Computed values

## Au8Ag3In2 (space group Cmmm), Al substituting for In, 1 in 4
DFT-r2SCAN results
unit-cell parameter a: 7.786 Å
lattice constant b: 16.75 Å
cell parameter along the c axis: 3.934 Å
average distance from the dopant site to its 8 nearest neighbors: 2.731 Å
relative variation of the volume per atom: -1.634 %

## InYAl2N4 (space group P3m1), O substituting for N (next to 3 In and 1 Y), under +3% of biaxial strain in the (0001) plane (on the ordered crystal's own axes), 25% O
DFT-PBEsol results
unit-cell parameter a: 3.472 Å
cell parameter along the c axis: 10.81 Å
average distance from the dopant site to its 4 nearest neighbors: 2.246 Å
relative variation of the volume per atom: 1.921 %

## In$_6$Zr$_5$Hf (space group Immm, orthorhombic)
DFT-r2SCAN results
unit-cell parameter a: 4.434 Å
lattice constant b: 8.885 Å
cell parameter along the c axis: 13.31 Å

## NbTaCr$_2$C$_4$ (space group R$\bar{3}$m, rhombohedral), $\mathrm{W_{Nb}}$, substitution level 1/4
DFT-PBEsol results
unit-cell parameter a: 3.067 Å
cell parameter along the c axis: 28.59 Å
average distance from the dopant site to its 6 nearest neighbors: 2.164 Å
relative variation of the volume per atom: -0.398 %

## MnPS3 (space group C2/m), Sn substituting for Mn, 1 in 6
r2SCAN+rVV10 results
unit-cell parameter a: 6.120 Å
lattice constant b: 10.62 Å
cell parameter along the c axis: 6.809 Å
average distance from the dopant site to its 6 nearest neighbors: 2.847 Å
relative variation of the volume per atom: 3.771 %

## 1T-VSe$_2$ (space group P$\bar{3}$m1, trigonal)
rVV10 results
unit-cell parameter a: 3.416 Å
cell parameter along the c axis: 6.176 Å
observed: a = 3.361, c = 6.101 Å (X-ray diffraction)

## Co$_7$Mo$_2$WNb$_3$ (space group R3m, rhombohedral), $\mathrm{Ti_{Mo}}$ (8-fold site), substitution level 1/8
DFT-PBEsol results
unit-cell parameter a: 4.747 Å
cell parameter along the c axis: 25.44 Å
average distance from the dopant site to its 8 nearest neighbors: 2.603 Å
relative variation of the volume per atom: 0.036 %

## AgPt$_4$La (space group F$\bar{4}$3m, cubic), $\mathrm{Zn_{Ag}}$, substitution level 1/8
DFT-r2SCAN results
unit-cell parameter a: 7.634 Å
average distance from the dopant site to its 16 nearest neighbors: 3.192 Å
relative variation of the volume per atom: -0.117 %

## In$_8$Ag (space group I4/mmm, tetragonal)
DFT-r2SCAN results
unit-cell parameter a: 9.917 Å
cell parameter along the c axis: 4.557 Å
theoretical density: 7.606 g/cm^3
mean nearest-neighbour (NN) spacing: 3.200 Å
shortest interatomic distance: 3.169 Å

## NaC$_2$O$_2$ (space group P2$_1$/c, monoclinic)
DFT-r2SCAN results
unit-cell parameter a: 3.475 Å
lattice constant b: 6.790 Å
cell parameter along the c axis: 10.27 Å
observed: a = 3.493, b = 6.815, c = 10.352 Å (295 K, X-ray powder diffraction, on the paper's own axes)

## NaBH3 (space group P-1)
DFT-r2SCAN results
unit-cell parameter a: 4.439 Å
lattice constant b: 4.794 Å
cell parameter along the c axis: 5.489 Å

## BaCa3Al8 (space group Cm), In substituting for Al (site 2 of 4), 1 in 24
DFT-r2SCAN results
unit-cell parameter a: 9.956 Å
lattice constant b: 5.737 Å
cell parameter along the c axis: 10.06 Å
average distance from the dopant site to its 6 nearest neighbors: 2.914 Å
relative variation of the volume per atom: 1.005 %

## Ni$_3$RuGeSi$_3$ (space group R3, rhombohedral)
DFT-r2SCAN results
unit-cell parameter a: 6.391 Å
cell parameter along the c axis: 8.062 Å
theoretical density: 7.583 g/cm^3
mean nearest-neighbour (NN) spacing: 2.378 Å
mean bond length at the Ru site for 13-fold coordination: 2.634 Å

## Sr$_4$LiB$_3$N$_6$ (space group Im$\bar{3}$m, cubic), $\mathrm{Ba_{Sr}}$, substitution level 1/16
DFT-r2SCAN results
unit-cell parameter a: 7.473 Å
average distance from the dopant site to its 6 nearest neighbors: 2.806 Å
relative variation of the volume per atom: 1.137 %

## Ni$_{12}$Gd$_2$As$_7$ (space group P$\bar{6}$, hexagonal), $\mathrm{Y_{Gd}}$ (15-fold site), substitution level 1/4
DFT-PBEsol results
unit-cell parameter a: 9.240 Å
cell parameter along the c axis: 3.795 Å
average distance from the dopant site to its 15 nearest neighbors: 3.027 Å
relative variation of the volume per atom: -0.109 %

## AgLaCa$_2$F$_8$ (space group I4/mmm, tetragonal)
DFT-r2SCAN results
unit-cell parameter a: 5.569 Å
cell parameter along the c axis: 11.31 Å

## Al$_4$Mo$_3$Ti$_5$N$_4$ (space group P3m1, trigonal)
DFT-r2SCAN results
unit-cell parameter a: 2.970 Å
cell parameter along the c axis: 27.18 Å

## AlBa$_2$LiS$_4$ (space group P2$_1$/m, monoclinic), $\mathrm{Br_{S}}$ (site 1 of 3), substitution level 1/16
DFT-r2SCAN results
unit-cell parameter a: 7.284 Å
lattice constant b: 6.982 Å
cell parameter along the c axis: 8.255 Å
average distance from the dopant site to its 2 nearest neighbors: 2.672 Å
relative variation of the volume per atom: 0.738 %

## CdP2 (space group Pna21), Pt substituting for P (site 1 of 2), 1 in 32
DFT-r2SCAN results
unit-cell parameter a: 9.922 Å
lattice constant b: 5.415 Å
cell parameter along the c axis: 5.246 Å
average distance from the dopant site to its 2 nearest neighbors: 2.249 Å
relative variation of the volume per atom: 0.417 %

## MgNb4O10 (space group P1)
DFT-r2SCAN results
unit-cell parameter a: 5.038 Å
lattice constant b: 5.610 Å
cell parameter along the c axis: 6.909 Å

## CrMoC$_2$ (space group P6$_3$/mmc, hexagonal)
DFT-r2SCAN results
unit-cell parameter a: 2.840 Å
cell parameter along the c axis: 10.82 Å

## AlV$_2$F$_9$ (space group P$\bar{3}$m1, trigonal), $\mathrm{Ti_{V}}$, substitution level 1/6
DFT-r2SCAN results
unit-cell parameter a: 5.343 Å
cell parameter along the c axis: 6.566 Å
average distance from the dopant site to its 6 nearest neighbors: 1.883 Å
relative variation of the volume per atom: 0.438 %

## epsilon-FeSi (space group P213), Zr substituting for Fe, 1 in 32
DFT-r2SCAN results
remark: doubtful: the cells may be in different spin or electronic states, so their differences needn't come from the stated change
unit-cell parameter a: 4.466 Å
average distance from the dopant site to its 13 nearest neighbors: 2.647 Å
relative variation of the volume per atom: 4.359 %

## La$_4$GeBiTe$_2$ (space group P2/m, monoclinic), $\mathrm{In_{Bi}}$, substitution level 1/4
DFT-r2SCAN results
unit-cell parameter a: 7.984 Å
lattice constant b: 4.578 Å
cell parameter along the c axis: 7.967 Å
average distance from the dopant site to its 6 nearest neighbors: 3.198 Å
relative variation of the volume per atom: -0.013 %

## W$_3$NbCN$_3$ (space group Cm, monoclinic)
DFT-r2SCAN results
unit-cell parameter a: 5.700 Å
lattice constant b: 5.800 Å
cell parameter along the c axis: 5.775 Å

## CaTiGeO5 (space group C2/c), Ga substituting for Ge, 1 in 4
DFT-r2SCAN results
unit-cell parameter a: 6.694 Å
lattice constant b: 8.913 Å
cell parameter along the c axis: 7.212 Å
average distance from the dopant site to its 4 nearest neighbors: 1.832 Å
relative variation of the volume per atom: 1.192 %

## GaPd (space group P2$_1$3, cubic)
DFT-r2SCAN results
unit-cell parameter a: 4.904 Å
theoretical density: 9.923 g/cm^3
mean nearest-neighbour (NN) spacing: 2.542 Å
shortest interatomic distance: 2.542 Å
observed: a = 4.88 Å (FeSi type (B20))

## Bi$_3$Te$_2$S (space group P$\bar{3}$m1, trigonal), $\mathrm{Cd_{Bi}}$ (next to 6 Te), 4.17% Cd substitution
r2SCAN+D3(BJ) results
unit-cell parameter a: 4.312 Å
cell parameter along the c axis: 23.72 Å
average distance from the dopant site to its 6 nearest neighbors: 3.048 Å
relative variation of the volume per atom: -0.995 %

## CsCl-type CoTi
DFT-r2SCAN results
unit-cell parameter a: 2.988 Å
observed: a = 2.994 Å (cubic)

## corundum-type In$_2$O$_3$, $\mathrm{Na_{In}}$, substitution level 1/16
DFT-r2SCAN results
unit-cell parameter a: 5.512 Å
cell parameter along the c axis: 14.67 Å
average distance from the dopant site to its 6 nearest neighbors: 2.359 Å
relative variation of the volume per atom: 0.880 %

## Ta5GaSi2 (space group Fmmm)
DFT-r2SCAN results
unit-cell parameter a: 9.299 Å
lattice constant b: 9.301 Å
cell parameter along the c axis: 11.90 Å

## Mo$_2$Ta$_2$S$_7$Te (space group P3m1, trigonal)
r2SCAN+D3(BJ) results
unit-cell parameter a: 3.249 Å
cell parameter along the c axis: 25.18 Å